Calculated properties

HSE06 predicts that inverse spinel magnesium gallate (space group Imma, orthorhombic) has a computed bandgap energy of 4.5 eV. r2SCAN gives Y6MgFe2 intermetallic (space group Immm, orthorhombic) a ΔHf of 0.0 eV atom⁻¹. r2SCAN gives the (111) surface plane of Na2NiF4 (sodium nickel fluoride) (space group Pbam, orthorhombic) a specific surface energy of 0.6 J m⁻². r2SCAN predicts that Pd2Bi intermetallic (space group I4/mmm, tetragonal) has a total magnetic moment per atom of 0.0 Bohr magnetons per atom. r²SCAN+rVV10 gives Ag2InAlTe4 (silver indium aluminum telluride) (space group I-4, tetragonal) a density ρ of 5.66 g/cm^3, a formation energy with respect to competing phases of 0 meV/atom and a cohesive energy of 3.20 eV atom⁻¹. r²SCAN+U gives Sr4Ni3O9 (space group P321) a V/N of 13 Å³/atom. r²SCAN+rVV10 predicts that LiBaPb11 (space group C2/m) (no spin) has a density ρ of 9.95 g/cm^3, a cohesive energy of 3.09 eV atom⁻¹ and a DOS at the Fermi level of 0.327 per eV per atom. band alignment in G0W0 (on r²SCAN's bands) gives orthorhombic lead chloride(001) surface a G0W0 ionization potential of the most stable surface of 8.19 eV and an electron affinity from one-shot GW of 2.54 eV. r2SCAN predicts that tin telluride (SnTe) (space group R3m, rhombohedral) has a density ρ of 6.22 g/cm^3, a formation energy with respect to competing phases of -37 meV/atom and a cohesive energy of 3.03 eV atom⁻¹. As measured, SnTe (Fm-3m) has a cohesive energy of 568 kJ/mol (heats of formation). As measured, SnTe (NaCl type, Fm-3m) has a density of 6.43 g/cm³. r2SCAN gives MgCo intermetallic (space group Fd-3m, cubic) a V/N of 15 Å³/atom. Experimentally, MgCo (Fd-3m) has a volume of 15.57 Å³/atom (diffraction). r²SCAN+rVV10 gives Sr3SbBO3 (space group P63/mmc, hexagonal) a K0 of 59 GPa. HSE06 gives CaCd15O16 (space group Im-3m) a total magnetic moment per atom of 0.0 Bohr magnetons per atom. r2SCAN predicts that the (10-10) surface plane of Hf3Co2Au3 intermetallic (space group P-62m, hexagonal) has a specific surface energy of 1.8 J m⁻². band alignment (HSE06, as a correction to r²SCAN+rVV10) gives the (010) surface of Ga3SiCN3 (space group Pmn21) (against: TiO2) a HSE06 conduction band minimum of the most stable surface referenced to the rutile TiO2 CBM of 2.47 eV, an energy barrier for hole transfer from rutile-phase TiO2 calculated with HSE06 of -2.19 eV and a limiting carrier injection barrier from rutile TiO2 (HSE06) of -2.19 eV. r²SCAN+rVV10 predicts that the (100) surface of Ho4O4S3 (space group Amm2) (against: Si) (remark: a learned potential puts a cut that couldn't be used 0.09 J/m² lower; 4f levels left out) has an ionization energy (IE) calculated with a semilocal XC functional of 5.28 eV and an EA (semi-local DFT) of 2.94 eV. r2SCAN predicts that orthorhombic platinum silicide(011) surface (space group Pnma, orthorhombic) has a vacuum work function of 5.0 eV. Experiment gives PtSi (Pnma) a work function of 4.97 eV. r2SCAN gives the (110) surface of TiZn2Ga (space group P4/mmm) a vacuum work function of 4.2 eV. r2SCAN gives Lu2CoAl3 intermetallic (space group P63/mmc, hexagonal) a lowest antisite pair formation energy of 0.39 eV. r²SCAN+rVV10 predicts that Na6ZnS4 (sodium zinc sulfide) (space group P63mc, hexagonal) has a density ρ of 2.38 g/cm^3, a formation energy with respect to competing phases of -19 meV/atom and a cohesive energy of 3.14 eV atom⁻¹. HSE06+D3 gives TiSe15O32 (space group Cm) a V/N of 14 Å³/atom. r2SCAN predicts that the (01-18) surface of YHf3N4 (space group R-3m) (remark: on (01−18), next to Hf) has a DFT-r2SCAN reaction barrier for H2 dissociation starting from the free molecule and clean surface of 0.224 eV, a r²SCAN barrier height ΔE‡ for dissociating adsorbed H2 of 0.33 eV, a r2SCAN saddle-point energy for H2 dissociation of 0.22 eV and a r²SCAN co-adsorption energy of adjacent H2 fragments of -1.16 eV. r2SCAN gives HfZr4N6 (space group C2/m) a rigidity modulus of 150 GPa and a Young's modulus E of 368 GPa. DD-r²SCANH with spin-orbit coupling predicts that LiAlZrO4 (space group Imma) has an Eg^dir − Eg (DD-r2SCANH) of 0.00 eV. HSE06 gives Hg2CdTe2S (space group Imm2, orthorhombic) a computed smallest direct band-gap energy Eg,dir of 0.42 eV and a computed E_gap with SO coupling of 0.26 eV.